wurtzite indium antimonide in P63mc, (0001) biaxial strain, ε = +1% | LDA | lowest optical phonon at the zone centre (negative if imaginary): 28.13 cm⁻¹
NbTaSi2 in Cmmm | PET-MAD-S 1.6 (machine-learned potential) | lowest optical phonon at the zone centre (negative if imaginary): -121.0 cm⁻¹
c-zirconia | PBE | lowest optical phonon at the zone centre (negative if imaginary): 216.0 cm⁻¹
Ba2YCu5S6 in C2/m | MACE-MPA-0 (machine-learned potential) | lowest optical phonon at the zone centre (negative if imaginary): 51.98 cm⁻¹
GaAl3N4 in P-43m, under 4 GPa | PBEsol | lowest optical phonon at the zone centre (negative if imaginary): 243.2 cm⁻¹ | mean electronic relative permittivity: 4.875 | long-wavelength refractive index (mean over directions): 2.208 | birefringence (extraordinary less ordinary index): 0.000
K2CaC2O6 in R-3m, (0001) biaxial strain, ε = -0.5% | PBE | lowest optical phonon at the zone centre (negative if imaginary): 55.11 cm⁻¹ | mean electronic relative permittivity: 2.521 | long-wavelength refractive index (mean over directions): 1.588 | birefringence (extraordinary less ordinary index): -0.175 [experiment: unstrained K2CaC2O6 (R-3m): refractive index 1.605 (at 589 nm, in the basal plane)]
Heusler MnRh2Ge in Fm-3m | PBE | lowest optical phonon at the zone centre (negative if imaginary): 159.4 cm⁻¹
Mg2GeZnO4 in P4mm, in the Mg2CdZnO4 lattice | PBEsol | lowest optical phonon at the zone centre (negative if imaginary): -220.7 cm⁻¹
SiTeH2 in P4/mmm | PBEsol | lowest optical phonon at the zone centre (negative if imaginary): 43.16 cm⁻¹
alpha-tellurium dioxide, (001) biaxial strain, ε = +0.8% | PBE | lowest optical phonon at the zone centre (negative if imaginary): 57.59 cm⁻¹ | mean electronic relative permittivity: 5.554 | long-wavelength refractive index (mean over directions): 2.357 | birefringence (extraordinary less ordinary index): 0.142 [experiment: unstrained TeO2 (P41212): refractive index 2.35; unstrained TeO2 (alpha, tetragonal paratellurite, P41212): electronic permittivity 5.38 (single crystal, along c, 300 K, FT-IR reflectance); unstrained TeO2 (paratellurite, P41212): size of the birefringence 0.16 (single crystal, at 589 nm)]
Ga5SbP4As2 in Cm | GFN1-xTB (tight binding) | lowest optical phonon at the zone centre (negative if imaginary): 39.87 cm⁻¹
copper(I) bromide (CuBr), 2D form, in the CuI lattice | GFN1-xTB (tight binding) | lowest optical phonon at the zone centre (negative if imaginary): 29.62 cm⁻¹
ScGaSb2 in R-3m | PET-MAD-S 1.6 (machine-learned potential) | lowest optical phonon at the zone centre (negative if imaginary): 91.76 cm⁻¹
Cd3MgZn2O6 in P31m | MACE-MPA-0 (machine-learned potential) | lowest optical phonon at the zone centre (negative if imaginary): 71.77 cm⁻¹
In3Ga in Cmmm, under 4 GPa | r2SCAN | lowest optical phonon at the zone centre (negative if imaginary): 25.61 cm⁻¹
NbMo in R-3m | PBEsol | lowest optical phonon at the zone centre (negative if imaginary): 173.4 cm⁻¹